Within AM05, HfZrTiN3 in Imm2 (+1.5% [100] uniaxial strain) is found to have a DOS within ~0.2 eV of E_F of 0.377 states/eV per atom.
Within PW91, 4H-Au in P63/mmc (ε = +1.5% along [0001], all other strain components zero) (remark: doubtful: the k-mesh, or the interpolation on it, may be too coarse) is found to have a DOS within ~0.2 eV of E_F of 0.294 states/eV per atom.
CaMgGe2Si2 in R3m (-4.5% uniaxial strain along [1-100]) was studied in r2SCAN, where its DOS within ~0.2 eV of E_F equals 0.161 states/eV per atom.
Within PBE, LaCr12C6 in R-3m is found to have a unit-cell parameter a of 9.485 Å and a c of 7.690 Å.
Within LDA, WMo3S8 in P63/mmc (remark: doubtful: it includes the strain energy of another functional's geometry) is found to have an E_f of -1.08 eV atom⁻¹.
Measurements on Ga2AlN3 (alloy, P63mc) find a band gap of 4.09 eV (film, photoluminescence peak). Ga2AlN3 in P3m1 (under 12 GPa pressure) was studied in HSE06@PBE, where its calculated smallest direct gap equals 4.126 eV.
Li2RhGa in F-43m (lattice fixed to that of Li2AuGa) was studied in LDA (remark: without LO-TO splitting), where its maximum zone-center phonon frequency (no LO-TO splitting) equals 393 cm-1.
Within PBEsol, Cu5Zn in P-3m1 ((11-20) in-plane biaxial strain of +2.4%) is found to have a unit-cell parameter a of 2.586 Å, a c of 12.74 Å, a volumetric mass density of 8.814 g cm⁻³, a mean nearest-neighbour distance of 2.503 Å, a minimum first-shell distance around Zn of 2.503 Å and a distance from zinc to the furthest atom in its first coordination sphere of 2.659 Å.
WMo2 in P-3m1 (-0.5% biaxial strain in the (0001) plane) was studied in LDA+SOC, where its DOS within ~0.2 eV of E_F equals 0.574 states/eV per atom and its average v_F equals 7.329 10⁵ m/s.
Within GFN1-xTB (tight binding), Ga2AlAs3 in Imm2 ((001) in-plane biaxial strain of +3%) is found to have a cell volume per atom of 23.8 A^3/atom.
In2GeSiO7 in Cm ((100) in-plane biaxial strain of +0.75%) was studied in PBE, where its strain energy per atom equals 0.862 meV per atom and its avg. in-plane stress (+ = tension) equals 1.399 GPa.
Within PBE, MgCd2SSe2 in Imm2 is found to have a B_0 of 48 GPa.